* ordered GaP0.5Sb0.5 (R3m, No. 160), biaxially strained by -1.2% in the (11-20) plane: PBE volume 24.9 Å³ per atom
* ordered Cd0.5Hg0.5S0.5Se0.5 (R3m, No. 160): Stillinger-Weber (force field) volume 26.4 Å³ per atom
* Pd5NiTe6 (P-3m1, No. 164), -2.25% uniaxial strain parallel to [0001]: PET-OMat-S (machine-learned potential) volume 21.3 Å³ per atom
* SnSi5C3Ge3 (P3m1, No. 156): PET-MAD-S 1.6 (machine-learned potential) volume 15.2 Å³ per atom
* ordered W0.5Mo0.5N (Imm2, No. 44): PBEsol volume 9.9 Å³ per atom
* ordered W0.25Mo0.75S0.5Se1.5 (P3m1, No. 156): GFN1-xTB (tight binding) (remark: doubtful: it relaxed to a cell whose proportions differ from the given one's by over 8%) volume 19.1 Å³ per atom
* niobium arsenide (NbAs) (I41md, No. 109), +1.2% uniaxial strain parallel to [001]: TPSS volume 17.8 Å³ per atom [experimental value: unstrained NbAs (I41md): volume 17.39 Å³/atom (diffraction)]
* Si3C2 (Imm2, No. 44), at 10 GPa: GFN1-xTB (tight binding) volume 11.9 Å³ per atom
* Pt2Si3 (P63/mmc, No. 194), biaxially strained by -0.8% in the (0001) plane: PBE volume 16.1 Å³ per atom
* rock salt zinc oxide: r²SCAN (remark: doubtful) volume 9.8 Å³ per atom [experimental value: ZnO (P63mc): volume 11.80 Å³/atom (diffraction)]
* MgLaScO4 (I4mm, No. 107): PBEsol volume 12.1 Å³ per atom
* ordered In0.5Ga0.5Se (P63mc, No. 186): PET-OMAD-S+D3(BJ) (machine-learned potential) volume 25.1 Å³ per atom
* YScN2 (P2/m): PET-MAD-S 1.6+D3(BJ) (machine-learned potential) volume 13.0 Å³ per atom
* ordered Sn0.25Ge0.25Si0.5O2 (Cmm2, No. 35), biaxially strained by -2% in the (001) plane: PBE volume 9.3 Å³ per atom
* calcium magnesium silicide (CaMgSi) (Pnma, No. 62), +2.4% uniaxial strain parallel to [001]: PET-OMat-S+D3(BJ) (machine-learned potential) volume 22.1 Å³ per atom [experimental value: unstrained CaMgSi (Pnma): volume 22.93 Å³/atom (296 K, diffraction)]
* Al (Fm-3m): r²SCAN volume 15.9 Å³ per atom [experimental value: volume 16.41 Å³/atom (diffraction)]